At the TM level, the (10-10) surface of Ra<sub>2</sub>SrPo<sub>3</sub> (space group P-3m1) (4.4 Å film) shows an E<sub>vac</sub> − E<sub>CBM</sub> of 4.16 eV. According to optB88-vdW, the (100) surface of SnGeO<sub>4</sub> (space group I4<sub>1</sub>md) (9.8 Å film) has an E<sub>vac</sub> − E<sub>CBM</sub> of 6.98 eV. At the rSCAN level, the (110) surface of SrH<sub>4</sub>N<sub>2</sub> (space group I4<sub>1</sub>/amd) (9.6 Å film) shows an E<sub>vac</sub> − E<sub>CBM</sub> of 1.69 eV. According to HISS, the (100) surface of MgCd2S2Se (space group Imm2) (10.4 Å film) has an E<sub>vac</sub> − E<sub>CBM</sub> of 3.70 eV. At the DFT-HSE06 level, a two-dimensional structure of SiSb<sub>2</sub>Te<sub>4</sub> (space group R-3m) (1 layer) shows an E<sub>vac</sub> − E<sub>CBM</sub> of 4.05 eV. At the vdW-DF3-opt2 level, the (110) surface of SnGe<sub>2</sub> (space group Imma) (9.9 Å film, hydrogen-capped) shows an E<sub>vac</sub> − E<sub>CBM</sub> of 3.93 eV. According to HSE06+D3, a sheet of InSbSe (space group Pm) (4 layers) (remark: doubtful) has an E<sub>vac</sub> − E<sub>CBM</sub> of 3.53 eV. According to DFT-PBEsol, the (010) surface of bismuth selenoiodide (space group Pnma) (6.3 Å film) has an E<sub>vac</sub> − E<sub>CBM</sub> of 4.20 eV. Measurements on BiSeI (Pnma) find an electron affinity of 4.1 eV (film, UPS ionisation energy minus the measured optical gap). According to DFT-r2SCAN, the (110) surface of Ta<sub>2</sub>Se<sub>3</sub> (space group P2<sub>1</sub>/m) (5.9 Å film) has an E<sub>vac</sub> − E<sub>CBM</sub> of 4.28 eV. According to DFT-HSE06, the (100) surface of BaAl2S4 (space group P4/nbm) (15.3 Å film) has an E<sub>vac</sub> − E<sub>CBM</sub> of 2.37 eV. According to DFT-PBEsol, the (100) surface of AgCuHgSiS4 (space group I-4) (5.5 Å film) has an E<sub>vac</sub> − E<sub>CBM</sub> of 4.67 eV. According to TASK, the (100) surface of AgZnAsO<sub>4</sub> (space group I-4) (7.5 Å film) has an E<sub>vac</sub> − E<sub>CBM</sub> of 4.12 eV. At the DFT-HSE06 level, a two-dimensional structure of Sn<sub>2</sub>Te<sub>3</sub> (space group Pnma) (1 layer) shows an E<sub>vac</sub> − E<sub>CBM</sub> of 4.83 eV. At the mTASK level, a two-dimensional structure of AsSeCl (space group P6<sub>3</sub>mc) (2 layers) (remark: doubtful) shows an E<sub>vac</sub> − E<sub>CBM</sub> of 6.13 eV. At the DFT-HSE06 level, the (010) surface of Sc<sub>3</sub>InGaN<sub>5</sub> (space group Imm2) (9.0 Å film) shows an E<sub>vac</sub> − E<sub>CBM</sub> of 2.47 eV. At the vdW-DF3-opt2 level, the (100) surface of Ge<sub>3</sub>Si<sub>2</sub>C (space group I-4m2) (3.7 Å film, hydrogen-capped) shows an E<sub>vac</sub> − E<sub>CBM</sub> of 3.70 eV. At the r2SCAN-L level, the (100) surface of KZrF<sub>5</sub> (space group Immm) (10.4 Å film) shows an E<sub>vac</sub> − E<sub>CBM</sub> of 1.96 eV. According to r2SCAN+rVV10, the (110) surface of LiSb<sub>3</sub>O<sub>4</sub>Cl<sub>2</sub> (space group Amm2) (3.7 Å film) has an E<sub>vac</sub> − E<sub>CBM</sub> of 2.48 eV. According to DFT-HSE06, the (100) surface of AlB<sub>2</sub>N<sub>2</sub>P (space group I-4m2) (7.4 Å film) has an E<sub>vac</sub> − E<sub>CBM</sub> of 3.89 eV. At the DFT-HSE06 level, the (11-20) surface of TlGeSbBr<sub>6</sub> (space group P312) (3.6 Å film) shows an E<sub>vac</sub> − E<sub>CBM</sub> of 3.91 eV. At the r2SCAN+rVV10 level, a two-dimensional structure of Ge<sub>2</sub>SeTe (space group Pmc2<sub>1</sub>) (3 layers) (remark: doubtful: the cells may differ in a second way, such as a distortion that only some of them made, so their differences needn't come from the stated change) shows an E<sub>vac</sub> − E<sub>CBM</sub> of 3.95 eV. At the DFT (LDA) level, the (100) surface of AgCd2AlS4 (space group I-42m) (8.6 Å film) shows an E<sub>vac</sub> − E<sub>CBM</sub> of 5.05 eV. At the DFT (LDA) level, the (101) surface of BaIn2Te4 (space group P4/nbm) (8.1 Å film) shows an E<sub>vac</sub> − E<sub>CBM</sub> of 4.19 eV. At the WC level, the (100) surface of Rb<sub>4</sub>GaI<sub>5</sub> (space group I4) (22.5 Å film) shows an E<sub>vac</sub> − E<sub>CBM</sub> of 1.68 eV. At the HSE06+D3(BJ) level, a sheet of TiS2 (space group C2/m) (3 layers) (remark: doubtful: this k-mesh is coarse for a metal) shows an E<sub>vac</sub> − E<sub>CBM</sub> of 5.65 eV. According to DFT-PBEsol, the (100) surface of MgAg2TiS4 (space group I-4) (14.1 Å film) has an E<sub>vac</sub> − E<sub>CBM</sub> of 5.04 eV. According to HISS, the (100) surface of Mg<sub>2</sub>Cd<sub>3</sub>S<sub>3</sub>Se<sub>2</sub> (space group Imm2) (8.3 Å film) has an E<sub>vac</sub> − E<sub>CBM</sub> of 3.62 eV. At the DFT (LDA) level, a two-dimensional structure of PbBi<sub>2</sub>S<sub>4</sub> (space group R-3m) (1 layer) shows an E<sub>vac</sub> − E<sub>CBM</sub> of 5.48 eV. According to vdW-DF3-opt2, the (010) surface of Ge<sub>3</sub>Si (space group Pmm2) (19.5 Å film, hydrogen-capped) has an E<sub>vac</sub> − E<sub>CBM</sub> of 4.18 eV. According to TASK, a (110)-cut slab of radium telluride (about 13 Å thick, with Ba for the outermost Ra) has an E<sub>vac</sub> − E<sub>CBM</sub> of 1.33 eV. According to PBEsol+D3, the (100) surface of Ga<sub>4</sub>AlN<sub>3</sub>P<sub>2</sub> (space group C2) (7.7 Å film) (remark: doubtful: the cells may differ in a second way, such as a distortion that only some of them made, so their differences needn't come from the stated change) has an E<sub>vac</sub> − E<sub>CBM</sub> of 4.76 eV. At the revTPSS level, the (110) surface of strontium metavanadate (space group C2/m) (13.4 Å film) shows an E<sub>vac</sub> − E<sub>CBM</sub> of 4.05 eV.